Simulation summary

[HSE] NiTi3V2(PO4)6 in No. 146: max abs(m) in V atomic spheres = 2.31 μB, max abs(m) in Ni atomic spheres = 1.74 μB
[r²SCAN] Hf-Mo compound HfMo2 in No. 139: mean interband ε″ (800–2500 nm) = 30
[r²SCAN] Sc2Rh2O7 (scandium rhodium oxide) in No. 227: Pugh's ductility index (B/G) = 2.30, longitudinal speed of sound = 7.81 km s⁻¹, transverse sound velocity = 4.10 km s⁻¹, mean acoustic wave velocity = 4.59 km s⁻¹, Debye temp. = 620 K, minimum lattice thermal conductivity κ_min = 1.8 W/(m·K)
[r²SCAN] Ti-Ni-Ir compound TiNiIr2 in No. 123 (remark: metallic, and in good metals electrons carry most of the heat): Pugh's ductility index (B/G) = 1.81, longitudinal speed of sound = 5.66 km s⁻¹, transverse sound velocity = 3.20 km s⁻¹, mean acoustic wave velocity = 3.55 km s⁻¹, Debye temp. = 446 K, minimum lattice thermal conductivity κ_min = 1.2 W/(m·K)
[r²SCAN] La-Pd-Au compound La3Pd2Au4 in No. 12: per-atom electron population of the occupied La(5d) states = 2.1, La 5d-band center vs. EF (occupied states) = -2.75 eV, per-atom electron population of the occupied La(4f) states = 0.2, La 4f-band center vs. EF (occupied states) = -2.47 eV, per-atom electron population of the occupied Pd(4d) states = 9.3, Pd 4d-band center vs. EF (occupied states) = -2.89 eV
[r²SCAN] Mg-Rh-Cu compound Mg2RhCu3 in No. 166 (remark: metallic, and in good metals electrons carry most of the heat): Pugh's ductility index (B/G) = 2.49, longitudinal speed of sound = 5.30 km s⁻¹, transverse sound velocity = 2.71 km s⁻¹, mean acoustic wave velocity = 3.04 km s⁻¹, Debye temp. = 371 K, minimum lattice thermal conductivity κ_min = 1.0 W/(m·K)
[r²SCAN] Mg-Pt-Au compound Mg4PtAu in No. 123: mean Bader atomic volume of magnesium = 7.4 Å^3, mean Bader atomic volume of platinum = 48.9 Å^3, mean Bader atomic volume of gold = 47.4 Å^3
[r²SCAN] BaCa(CO3)2 in P321: G = 28.2 GPa, Young's modulus = 74.1 GPa, Poisson ratio = 0.31, D_calc = 3.70 g/cm^3, B = 63.4 GPa, universal anisotropy factor AU = 0.34 [experiment: density 3.62 g/cm³ (paralstonite, X-ray density, X-ray cell), bulk modulus 60 GPa (alstonite, earlier experiment)]
[r²SCAN] TaWB3 (tantalum tungsten boride) in No. 63: average QTAIM charge of Ta = 1.57 e, average QTAIM charge of W = 0.81 e, average QTAIM charge of B = -0.79 e
[HSE] La6PtSe2S3 in No. 12: computed bandgap energy = 0.0 eV
[r2SCAN shifted to the HSE06 gap] BaSr4Au2O8 (barium strontium gold oxide) in No. 139: refractive index perpendicular to the c axis at 589 nm = 2.21, refractive index at 589 nm for light polarized along c = 1.96
[r²SCAN] VNi4Pt in P21/m: Fermi-level DOS including spin-orbit effects = 0.95 per eV per atom, cohesive energy Ec including the spin-orbit interaction = 4.87 eV/atom
[r2SCAN+rVV10] SrSn3Cl8 (strontium tin chloride) in No. 221: average QTAIM charge of Sr = 1.64 e, average QTAIM charge of Sn = 1.40 e, average QTAIM charge of Cl = -0.73 e
[r²SCAN] Zr4C2SbSe in P-6m2: N(EF) = 0.37 per eV per atom
[r2SCAN+rVV10] Sb2S3 in C2/m: G = 10.7 GPa, Young's modulus = 27.5 GPa, Poisson ratio = 0.28, D_calc = 4.41 g/cm^3, B = 16.1 GPa, universal anisotropy factor AU = 5.6 [experiment: Sb2S3 (Pnma): bulk modulus 27.2 GPa (300 K, synchrotron powder XRD); Sb2S3 (orthorhombic, Pnma): density 4.64 g/cm³]
[r²SCAN] Zr-Ir-Bi compound Zr5Ir2Bi2 in No. 64: average volume per atom = 23 Å³ per atom
[r2SCAN+U] NiIn(BO3)2 in No. 2: stiffness coefficient c44 = 73.3 GPa, stiffness coefficient c55 = 72.8 GPa, stiffness coefficient c66 = 103 GPa, stiffness coefficient c14 = -25.2 GPa, stiffness coefficient c15 = 26.4 GPa, stiffness coefficient c16 = -17.5 GPa
[r2SCAN+U] YbFePoO6 in P-31c: average volume per atom = 13 Å³ per atom
[r²SCAN] Ti-Pt-Zn compound Ti11Pt4Zn9 in No. 65: average QTAIM charge of Ti = 1.23 e, average QTAIM charge of Pt = -1.74 e, average QTAIM charge of Zn = -0.73 e
[r2SCAN+rVV10] La3BiNTe in P21/m: real part ε1 of the complex permittivity for 633 nm light = 8.8, imaginary dielectric function ε2(633 nm) = 5.8
[r²SCAN] niobium indium carbide MAX phase: per-atom electron population of the occupied C(2p) states = 3.1, C 2p-band center vs. EF (occupied states) = -4.76 eV
[r2SCAN+rVV10] ZrV2Te6 (zirconium vanadium telluride) in No. 12: shortest V–Te bond length = 2.72 Å, shortest Zr–Te bond length = 2.85 Å
[r2SCAN+rVV10] Sr4Sb2N in I4/mmm: formation enthalpy = -1.1 eV/atom
[r2SCAN+rVV10] RbAg2IrCl6 (rubidium silver iridium chloride) in No. 148, 193Ir Mössbauer parameters: isomer shift (IS) at the Ir site relative to Ir metal = -1.94 mm/s